{"formula": "CdSe", "case": "free-standing 2D crystal", "xc": "PBE", "average in-plane Young's modulus of the sheet [N/m]": 53.61}
{"formula": "ZnO", "sg": "F-43m", "xc": "PBE", "remark": "without LO-TO splitting", "highest phonon wavenumber at q = 0 (without LO–TO splitting) [cm^-1]": 359, "measured": "ZnO (P63mc): highest zone-centre phonon = 552 cm⁻¹ (the silent B1 mode, at 10 K, by inelastic neutron scattering, on a single crystal)"}
{"formula": "Fe2Co3Ni3", "sg": "Pmmm", "case": "uniaxial strain ∥ [100]: -2.4%", "xc": "PBE", "maximum first-shell Fe–neighbour separation r_max [Å]": 2.535, "mean lateral strain ε_lat [%]": 1.022}
{"formula": "HfVMn", "sg": "Imma", "case": "uniaxial strain ∥ [001]: +1%", "xc": "LAK", "near-Fermi-level density of states (DOS, window half-width ≈ 0.2 eV) [states/eV per atom]": 0.495}
{"formula": "CuPt-ordered In0.5Ga0.5Sb", "xc": "PBEsol", "configurational energy (P-4m2 ordering taken as zero) [meV per atom]": 5.677}
{"formula": "LiNiP2O7", "sg": "C2", "case": "+0.8% (100) biaxial strain", "xc": "r2SCAN", "highest spin moment of any atom [μ_B]": 1.004, "energy relative to the unstrained structure [meV per atom]": 0.902, "⟨σ∥⟩ (tension positive) [GPa]": 1.759, "near-Fermi-level density of states (DOS, window half-width ≈ 0.4 eV) [states/eV per atom]": 0.298, "spin polarization around the Fermi energy [%]": 17.23}
{"formula": "BaCeO2F2", "sg": "R3m", "case": "-1% (10-10) biaxial strain", "xc": "PBE", "energy relative to the unstrained structure [meV per atom]": 1.179, "⟨σ∥⟩ (tension positive) [GPa]": -0.933}
{"formula": "Cs2Pt3S2Se2", "sg": "Fmm2", "case": "+2% (001) biaxial strain", "xc": "RPBE", "directional harmonic mean hole mass ⟨1/mh*⟩⁻¹ [mₑ]": 0.983}
{"formula": "Cs2AgInBr3Cl3", "sg": "Cmcm", "xc": "PET-OMAD-S (machine-learned potential)", "E_form [eV atom⁻¹]": -1.3}
{"formula": "Zr4S2Se3Te3", "sg": "P3m1", "xc": "r²SCAN+rVV10", "remark": "doubtful: the gap is so narrow that the bands may be crossed or inverted", "calculated direct gap Eg,dir [eV]": 0.511}
{"formula": "RuNiGe4", "sg": "R-3m", "xc": "r2SCAN", "density [g/cm3]": 7.768, "mean nearest-neighbour distance [Å]": 2.472, "a-axis lattice constant [Å]": 4.063, "lattice parameter c [Å]": 20.20, "mean bond length between the Ge site and its 10 nearest neighbours [Å]": 2.733}
{"formula": "Fe3Al4Sn6", "sg": "P63/mmc", "xc": "PBE", "V/N [Å³/atom]": 19}